First-principles data

Compound & Space group & Case & Theory & Remark & Result & experiment \\
\hline
carbon dioxide & Pbcn & at 1 GPa & vdW-DF2 & doubtful & directionally averaged hole effective mass (harmonic mean) 2.740 m₀ & - \\
BaSrSnS4 & P2_1/m & - & DFT (r2SCAN) & - & theoretical bandgap energy 2.75 eV & - \\
La2Cu3Al4Ge & P-4m2 & on the lattice of La2Au3Al4Ge & DFT (r2SCAN) & - & mean nearest-neighbor separation 2.716 angstrom; average distance from the Cu site to its first coordination shell 2.584 angstrom & - \\
CoNiPt6 & I4/mmm & - & MACE-MPA-0 (machine-learned potential) & - & C44 92.84 GPa; ν (Hill average) 0.359; isotropic aggregate V_P 4.429 km s⁻¹; aggregate shear-wave velocity V_S 2.074 km s⁻¹; Debye temperature from elastic constants 284.2 K & - \\
Ta2OsIr2NiZn2 & C222 & C222 atomic arrangement & DFT (PBEsol) & - & atomic volume 14.3 Å3/atom & - \\
Ti3ZrO & Pm-3m & - & MACE-MPA-0 (machine-learned potential) & - & ΔH_f -1.07 eV/atom & - \\
Sr2Pd3ZnGe4 & P-4m2 & +1% uniaxial strain along [001], other dimensions held & r2SCAN+SOC & - & theoretical bandgap energy 0.00 eV & - \\
GePbC2 & P3m1 & at 4 GPa & revTPSS & - & mean density of states in a window of roughly ±0.4 eV centred on E_F 0.119 states/eV per atom & - \\
MoVSSe3 & P3m1 & - & rev-vdW-DF2 & - & calculated density 5.983 g/cc; mean nearest-neighbor separation 2.472 angstrom; unit cell dimension a 3.281 angstrom; c-axis lattice parameter 12.38 angstrom; mean bond length between the Mo site and its 6 nearest neighbours 2.498 angstrom & - \\
MgHg5SeTe5 & P3m1 & -1.5% uniaxial strain along [1-100] & LAK & - & strain energy 0.877 meV per atom; stress along the uniaxial loading direction (positive for tension) -0.533 GPa & - \\
wurtzite SiGe & - & - & DFT-LDA & - & C33 205.1 GPa; C44 49.24 GPa; ν (Hill average) 0.209; empirically estimated Vickers hardness 9.386 GPa; isotropic aggregate V_P 6.445 km s⁻¹; aggregate shear-wave velocity V_S 3.910 km s⁻¹ & - \\
Si5C2Sn3 & Cm & at 10 GPa & MACE-MPA-0 (machine-learned potential) & - & atomic volume 17.0 Å3/atom & - \\
Hf3SnSe8 & R-3m & - & DFT (PBEsol) & - & mean density of states in a window of roughly ±0.4 eV centred on E_F 0.214 states/eV per atom & - \\
Sc3AsS3 & Cm & - & hybrid DFT (HSE06) & - & lowest photon energy hν with α ≥ 10 μm⁻¹ 3.080 eV; 589 nm reflectivity 17.11 %; 589 nm refractive index 2.411; extinction coefficient κ (λ = 589 nm) 0.000; 193 nm refractive index 1.576; extinction coefficient κ (λ = 193 nm) 1.545 & - \\
carbon diselenide & Pbcn & - & PBEsol+D3 & doubtful: it includes the strain energy of another functional's geometry & energy relative to the P42/mnm phase -19.14 meV per atom & - \\
RhIn3 & P4_2/mnm & +1.5% equibiaxial strain in (110) & PET-OMat-S (machine-learned potential) & - & strain energy 3.756 meV per atom; avg. in-plane stress (+ = tension) 1.702 GPa & - \\
Cu2ZnGeTe4 & Ama2 & - & hybrid DFT (HSE06) & - & theoretical bandgap energy 0.35 eV & - \\
In3ScO6 & R-3 & - & hybrid DFT (HSE06) & - & theoretical lowest direct band-gap energy E_dir 3.664 eV & - \\
CsMg3CdBi3 & Pmm2 & - & DFT (r2SCAN) & - & calculated density 5.784 g/cc; mean nearest-neighbor separation 3.076 angstrom; unit cell dimension a 4.805 angstrom; b lattice parameter 4.823 angstrom; c-axis lattice parameter 11.71 angstrom; average distance from the Bi site to its first coordination shell 2.984 angstrom & - \\
alpha-copper indium diselenide & - & - & DFT (r2SCAN) & - & atomic volume 24.6 Å3/atom & volume = 24.30 Å³/atom (293 K, diffraction) \\
GdNiO2 & R-3m & - & PBEsol+SOC & - & magnetic moment per atom 1.49 Bohr magnetons per atom & - \\
yttrium titanium tantalate & P-31c & - & DFT (r2SCAN) & doubtful & conduction-band effective mass 2.06 m₀ & - \\
BaScCuSe3 & Cmcm & -3% [100] uniaxial strain & DFT (PBEsol) & - & conduction-band effective mass 0.64 m₀ & - \\
Cr2Ru5Rh5 & P4mm & ordered, space group P4mm, 62% unlike pairs & DFT (PBEsol) & - & mean density of states in a window of roughly ±0.4 eV centred on E_F 1.114 states/eV per atom; E − E(Pmmm ordering) -4.391 meV per atom & - \\